Calculated properties

We ran SevenNet-0+D3(BJ) (machine-learned potential) on LaPbSOCl (space group Pm) (remark: doubtful: the cell and its end members may not have kept one structure) and found that its energy of mixing ΔE_mix (reference states: LaPbO₂Cl and LaPbS₂Cl, both in space group P21/m) is 22.87 meV/atom.

When W₃VC₄ (space group Cmm2) is calculated with r2SCAN meta-GGA, the density of states N(E) averaged over approximately E_F ± 0.2 eV is 0.410 states/eV per atom.

We ran HSE06 hybrid DFT on SrMgS₂O₈ (space group R3̄) ((0001) biaxial strain, ε_∥ = +3%, ε_⊥ = 0) and found that its theoretical minimum direct band gap is 7.733 eV, its E_strain is 9.589 meV/atom and its average in-plane normal stress (+ tensile, − compressive) is 3.956 GPa.

We ran r2SCAN meta-GGA on Zn₄SeS₃Cl₄ (space group P1) (remark: without LO-TO splitting) and found that its maximum zone-center phonon frequency (no LO-TO splitting) is 477 1/cm.

We ran GGA-PBEsol on B1 lead(II) sulfide (under biaxial strain of +2% in the (111) plane) (remark: without LO-TO splitting) and found that its maximum zone-center phonon frequency (no LO-TO splitting) is 76 1/cm. In the lab, unstrained PbS (Fm-3m) shows a highest zone-centre phonon of 65.04 cm⁻¹ (300 K, zone-centre TO phonon).

When InAlN2 (space group R3m) is calculated with r2SCAN meta-GGA, the atomic volume is 13 Å3/atom.

We ran r2SCAN meta-GGA on In₃AuO₆ (space group P1̄) and found that its direction-averaged optical dielectric constant is 5.437 and its orientationally averaged refractive index in the long-wavelength limit is 2.332.

When Sr2TeH2 (space group I4/mmm) is calculated with GGA-PBEsol, the theoretical minimum direct band gap is 1.765 eV.

We ran GGA-PBEsol on manganese thiochromite (MnCr₂S₄) (space group P1̄) and found that its transverse acoustic velocity v_T in polycrystalline form is 3.215 km s⁻¹ and its θ_D from the mean sound velocity is 421.5 K.

When BaIr₂Si₂ (space group I4/mmm) is calculated with SevenNet-l3i5 (machine-learned potential), the atomic volume is 21 Å3/atom.

We ran PET-MAD-S 1.6 (machine-learned potential) on LaRh₂Zn₃ (space group P6/mmm) (uniaxial strain ∥ [11̄00]: +2%, transverse dimensions constant) (remark: without LO-TO splitting) and found that its maximum zone-center phonon frequency (no LO-TO splitting) is 228 1/cm.

We ran DFT-LDA on Nb₂NiAl₃ (space group R3̄m) and found that its atomic volume is 14 Å3/atom.

We ran HSE06 hybrid DFT on VSn (space group I4/mmm) and found that its density of states N(E) averaged over approximately E_F ± 0.2 eV is 0.513 states/eV per atom and its average v_F is 4.201 10⁵ m/s.

When Ir₂PtCu₂Al₃ (space group Cmm2) is calculated with HSE06 hybrid DFT, the theoretical band gap E_g is 0.0 eV.

We ran MS1 on YHfPdCu (space group F-43m) and found that its density of states N(E) averaged over approximately E_F ± 0.2 eV is 0.685 states/eV per atom and its average v_F is 3.731 10⁵ m/s.

We ran GGA-PBEsol on gamma-CuTi-type AgTi and found that its ab-plane electron-phonon resistivity at 300 K is 10.17 μΩ cm, its ρ_ph(300 K) along c is 16.83 μΩ cm, its e-ph coupling constant is 0.192 and its electron mean free path at 300 K is 16.79 nm.

We ran WC on BaRh₂Ge₂ (space group I4/mmm) (at the lattice parameters of BaAg₂Ge₂) and found that its density of states N(E) averaged over approximately E_F ± 0.2 eV is 0.832 states/eV per atom.

When WRuAl₂ (space group Amm2) is calculated with rev-vdW-DF2, the atomic volume is 15 Å3/atom.

When LaRu2Si2B (space group P4/mmm) (on the lattice of LaRu2Al2B) is calculated with HISS, the density of states N(E) averaged over approximately E_F ± 0.2 eV is 0.290 states/eV per atom.

We ran RPA@r2SCAN on rutile titania and found that its E − E_anatase is 2.54 meV/atom.

We ran HSE06 hybrid DFT on CsBi₂F₇ (space group Cmmm) (-0.75% uniaxial strain parallel to [001]) (remark: without LO-TO splitting) and found that its maximum zone-center phonon frequency (no LO-TO splitting) is 445 1/cm.

We ran DFT-LDA on LaBiAl₂O₆ (space group R3) and found that its bulk modulus B_0 is 180 GPa.

We ran MS-B86bl on BiNbO4 (space group I41/a) and found that its E_form is -2.0 eV atom⁻¹.

We ran r2SCAN meta-GGA on Rb₂VF₄ (space group I4/mmm) and found that its E_form is -3.1 eV atom⁻¹.